## rhombohedral Al2AsSb (R3m), +2.4% biaxial strain parallel to (10-10)
PBE0@PBE results
calculated VBM–CBM gap: 1.38 eV

## Mg5S4Se (R3m)
PBEsol results
average volume per atom: 23.2 Å³/atom

## monoclinic ZnSn2GeO4 (Cm), +1.2% biaxial strain parallel to (100)
PBE results
largest Zn–ligand distance in the first coordination shell: 2.069 angstrom
ε_⊥ (normal to the (100) plane): -0.115 %

## monoclinic Fe7Co (P2/m)
MEAM (force field) results
frequency of the lowest Γ-point optical mode (negative values denote imaginary frequencies): 82.07 1/cm

## CdSc2Se4, atomically thin sheet
r2SCAN results
ionization potential (IP): 5.62 eV

## tetragonal LaYAl2O6 (I-42m), ε_[001] = -1.5%, uniaxial
PBEsol results
average volume per atom: 10.4 Å³/atom

## Li6PAs (P-6m2), +3% biaxial strain in the (10-10) plane
PBEsol results
calculated minimum direct band gap: 1.541 eV

## cubic Ag2Pb (Fm-3m)
r2SCAN results
average volume per atom: 24.5 Å³/atom

## Y6ScInN8 (R-3m)
r2SCAN results
E_form: -1.77 eV/atom

## PtS2 (P-3m1)
GFN1-xTB (tight binding) results
remark: without LO-TO splitting
highest phonon wavenumber at q = 0 (without LO–TO splitting): 244 1/cm
measured: PtS2 (P-3m1): highest zone-centre phonon = 343 cm⁻¹ (film, Raman)

## orthorhombic YBa2Cu3O7 (Pmmm), ε_[100] = +2%, uniaxial
PBEsol results
applied uniaxial stress (σ > 0 for tension): 2.721 GPa

## trigonal Sn2Pt2SSe7 (P3m1)
PBEsol results
remark: doubtful: it includes the strain energy of another functional's geometry
E_form: -0.34 eV/atom

## trigonal HfZrCN (P3m1), ε_[1-100] = +2.4%, uniaxial
PBEsol results
average volume per atom: 12.2 Å³/atom

## trigonal TaSnPtS6 (P3m1), under 2 GPa
PBEsol results
calculated VBM–CBM gap: 0.00 eV

## trigonal Cs2NaBr3 (P-3m1)
PET-MAD-S 1.6 (machine-learned potential) results
c44: 11.20 GPa

## monoclinic As2SeTe2 (C2/m)
PBE+D3 results
remark: doubtful: it includes the strain energy of another functional's geometry
E_form: -0.06 eV/atom